Cs3Fe2F9 [P63/mmc]
functional: r2SCAN+U
remark: the magnetic order is undecided
largest site-resolved magnetic moment: 3.99 μB
magnetisation μ0M: 0.00 T
energy of the lowest non-ferromagnetic order relative to the ferromagnetic state: 0.0 meV per magnetic atom

Sc₃HgS [#62]
functional: r2SCAN+rVV10
remark: the magnetic order is undecided
largest site-resolved magnetic moment: 0.12 μB
magnetisation μ0M: 0.06 T
magnitude of the spin polarization at the Fermi level: 18 %

Bi₇MoSb₂₄S₄₈ [#8]
functional: r2SCAN+rVV10
remark: the magnetic order is undecided
largest site-resolved magnetic moment: 1.86 μB
magnetisation μ0M: 0.02 T
energy of the lowest non-ferromagnetic order relative to the ferromagnetic state: 0.0 meV per magnetic atom

thortveitite-type Yb₂Si₂O₇
functional: DFT-r2SCAN
remark: the magnetic order is undecided
largest site-resolved magnetic moment: 0.95 μB
magnetisation μ0M: 0.00 T

Fe4Al2C [I41/amd]
functional: DFT-r2SCAN
remark: the magnetic order is undecided
largest site-resolved magnetic moment: 2.23 μB
magnetisation μ0M: 0.29 T
magnitude of the spin polarization at the Fermi level: 22 %
energy of the lowest non-ferromagnetic order relative to the ferromagnetic state: -44 meV per magnetic atom

Ti₄SnSb [#107]
functional: DFT-r2SCAN
largest site-resolved magnetic moment: 0.68 μB
magnetisation μ0M: 0.00 T
magnitude of the spin polarization at the Fermi level: 0.00 %
energy of the lowest non-ferromagnetic order relative to the ferromagnetic state: -5 meV per magnetic atom

Fe₂Zn₅ [#127]
functional: DFT-r2SCAN
largest site-resolved magnetic moment: 2.57 μB
magnetisation μ0M: 0.00 T
magnitude of the spin polarization at the Fermi level: 0.00 %
energy of the lowest non-ferromagnetic order relative to the ferromagnetic state: -33 meV per magnetic atom

Mn₅O₈ [#12]
functional: r2SCAN+U+rVV10
largest site-resolved magnetic moment: 4.09 μB
magnetisation μ0M: 0.00 T
energy of the lowest non-ferromagnetic order relative to the ferromagnetic state: -3 meV per magnetic atom
measured: ordered moment = 2.4 μB (for Mn, 9 K, neutron powder diffraction)

Gd₁₅LuCu₁₆O₄₈ [#146]
functional: DFT-HSE06
remark: the magnetic order is undecided
largest site-resolved magnetic moment: 6.87 μB
magnetisation μ0M: 0.09 T

Sr₇Mg₁₆NiP₁₆ [#8]
functional: DFT-PBEsol
largest site-resolved magnetic moment: 0.84 μB
magnetisation μ0M: 0.00 T
energy of the lowest non-ferromagnetic order relative to the ferromagnetic state: -38 meV per magnetic atom

MnGa₃₁Sb₂₄As₈ [#8]
functional: r2SCAN+rVV10
largest site-resolved magnetic moment: 4.01 μB
magnetisation μ0M: 0.03 T
magnitude of the spin polarization at the Fermi level: 59 %
energy of the lowest non-ferromagnetic order relative to the ferromagnetic state: 4 meV per magnetic atom

Cd₃Nb(H₂PO₃)₈·4H₂O [#1]
functional: r2SCAN+rVV10
remark: the magnetic order is undecided
largest site-resolved magnetic moment: 1.56 μB
magnetisation μ0M: 0.05 T
energy of the lowest non-ferromagnetic order relative to the ferromagnetic state: 0.0 meV per magnetic atom

Fe₉O₁₀ [#2]
functional: r2SCAN+U
largest site-resolved magnetic moment: 3.93 μB
magnetisation μ0M: 0.35 T
energy of the lowest non-ferromagnetic order relative to the ferromagnetic state: -45 meV per magnetic atom
measured: Fe0.9O (alloy, Fm-3m): saturation magnetisation = 0.251 T (298 K, anomalous ferromagnetic-like off-stoichiometric sputtered film, antiferromagnetic in bulk, SQUID magnetometry)

Y₄CoSe₃ [#221]
functional: DFT-r2SCAN
largest site-resolved magnetic moment: 1.52 μB
magnetisation μ0M: 0.00 T
magnitude of the spin polarization at the Fermi level: 0.00 %
energy of the lowest non-ferromagnetic order relative to the ferromagnetic state: -145 meV per magnetic atom

Fe6AlGe [P4/mmm]
functional: DFT-r2SCAN
largest site-resolved magnetic moment: 2.59 μB
magnetisation μ0M: 1.45 T

Sc₁₅VC₈ [#156]
functional: DFT-r2SCAN
largest site-resolved magnetic moment: 0.72 μB
magnetisation μ0M: 0.05 T
magnitude of the spin polarization at the Fermi level: 8 %
energy of the lowest non-ferromagnetic order relative to the ferromagnetic state: 63 meV per magnetic atom

FeTa2S6 [P-31m]
functional: r2SCAN+rVV10
remark: the magnetic order is undecided
largest site-resolved magnetic moment: 3.52 μB
magnetisation μ0M: 0.00 T
magnitude of the spin polarization at the Fermi level: 0.00 %
energy of the lowest non-ferromagnetic order relative to the ferromagnetic state: -1 meV per magnetic atom

MnAlSiO₅ [#58]
functional: r2SCAN+U
largest site-resolved magnetic moment: 3.26 μB
magnetisation μ0M: 0.00 T
energy of the lowest non-ferromagnetic order relative to the ferromagnetic state: -53 meV per magnetic atom

GaMo₄Se₄S₄ [#216]
functional: DFT-r2SCAN
remark: the magnetic order is undecided
largest site-resolved magnetic moment: 0.18 μB
magnetisation μ0M: 0.05 T
energy of the lowest non-ferromagnetic order relative to the ferromagnetic state: 1 meV per magnetic atom

PtSi7O16 [C2]
functional: DFT-r2SCAN
largest site-resolved magnetic moment: 0.70 μB
magnetisation μ0M: 0.06 T

SmTiCo11 [Imm2]
functional: DFT-r2SCAN
remark: 4f moments left out
largest site-resolved magnetic moment: 1.97 μB
magnetisation μ0M: 1.24 T
magnitude of the spin polarization at the Fermi level: 41 %
energy of the lowest non-ferromagnetic order relative to the ferromagnetic state: 102 meV per magnetic atom

ilmenite-type MnGeO₃
functional: r2SCAN+U+rVV10
largest site-resolved magnetic moment: 4.15 μB
magnetisation μ0M: 0.00 T
energy of the lowest non-ferromagnetic order relative to the ferromagnetic state: -43 meV per magnetic atom
measured: ordered moment = 4.6 μB (for Mn, 4.2 K, time-of-flight neutron powder diffraction)

MnCoAs [#62]
functional: DFT-r2SCAN
largest site-resolved magnetic moment: 3.70 μB
magnetisation μ0M: 0.90 T
magnitude of the spin polarization at the Fermi level: 7 %
energy of the lowest non-ferromagnetic order relative to the ferromagnetic state: 30 meV per magnetic atom

Cu₁₂PtO₄(PO₄)₃ [#8]
functional: DFT-r2SCAN
remark: the magnetic order is undecided
largest site-resolved magnetic moment: 0.28 μB
magnetisation μ0M: 0.03 T
magnitude of the spin polarization at the Fermi level: 97 %